Measurements on FeSe2 (Pnnm) at ambient pressure find a volume of 16.52 Å³/atom (198 K, diffraction). According to PBEsol, marcasite-type FeSe₂ (8 GPa) has an atomic volume of 15.1 Å^3/atom.
According to LDA, K₂CaZrS₄ (potassium calcium zirconium sulfide) (P2/m) has an atomic volume of 23.2 Å^3/atom.
According to r²SCAN+SOC, intermetallic LaCd₂ (Fd3̄m) has an atomic volume of 26.0 Å^3/atom.
At the PET-OMAD-S (machine-learned potential) level, InAl5As4Sb2 (P3m1) shows an atomic volume of 25.6 Å^3/atom.
At the AM05 level, TiNbPd2 (P4/mmm) shows an atomic volume of 15.3 Å^3/atom.
At the HSE06 level, Ca₄BiTe₂Br (I4/mmm) (0.5 GPa) shows an atomic volume of 32.0 Å^3/atom.
At the EAM (force field) level, intermetallic AgPtPd₂ (P4/mmm) shows an atomic volume of 15.0 Å^3/atom.
According to PBEsol, AuCu₂SbS₄ (I4̄2m) has an atomic volume of 20.2 Å^3/atom.